Computed values

Calculations on lithium manganese(III) oxide (LiMnO2) (space group Cm, no. 8) with r²SCAN yield a maximum magnetic moment on an individual atom of 3.19 Bohr magnetons, a magnetization of 0.00 T and a magnetic energy difference ΔE = E_other − E_FM (lowest-energy other order) of -85 meV per magnetic atom. Experimentally, LiMnO2 (Pmmn) has an ordered moment of 3.69 μB (for Mn, 11 K, neutron powder diffraction). With r²SCAN, we obtain for CoRhO4 (space group P2/m, no. 10) a maximum magnetic moment on an individual atom of 0.54 Bohr magnetons, a magnetization of 0.37 T, an absolute spin polarisation at the Fermi level of 11 % and a magnetic energy difference ΔE = E_other − E_FM (lowest-energy other order) of 9 meV per magnetic atom. With r²SCAN, we obtain for KOsO3 (space group Fd-3m, no. 227) a maximum magnetic moment on an individual atom of 1.09 Bohr magnetons, a magnetization of 0.00 T and a magnetic energy difference ΔE = E_other − E_FM (lowest-energy other order) of -207.5 meV per magnetic atom. Calculations on CrMnAs (space group P4/nmm, no. 129) with r²SCAN yield a maximum magnetic moment on an individual atom of 3.94 Bohr magnetons, a magnetization of 0.00 T and a magnetic energy difference ΔE = E_other − E_FM (lowest-energy other order) of -384.7 meV per magnetic atom. As measured, CrMnAs (P4/nmm) has an ordered moment of 3.14 μB (Cu2Sb type, for Mn, M(II) site, mainly Mn). With r2SCAN+U+rVV10, we obtain for CoRu2O6 (space group P-31m, no. 162) a maximum magnetic moment on an individual atom of 2.45 Bohr magnetons, a magnetization of 0.37 T and a magnetic energy difference ΔE = E_other − E_FM (lowest-energy other order) of -135 meV per magnetic atom. With HSE, we obtain for Ag3F8 (space group P-1, no. 2) a maximum magnetic moment on an individual atom of 0.62 Bohr magnetons and a magnetization of 0.06 T. Calculations on CuNi2Cl7 (space group P-3, no. 147) with r²SCAN yield a maximum magnetic moment on an individual atom of 1.57 Bohr magnetons, a magnetization of 0.10 T and a magnetic energy difference ΔE = E_other − E_FM (lowest-energy other order) of -7 meV per magnetic atom. Calculations on PbFe2Te4 (space group C2/m, no. 12) with r2SCAN+rVV10 yield a maximum magnetic moment on an individual atom of 3.11 Bohr magnetons and a magnetization of 0.00 T.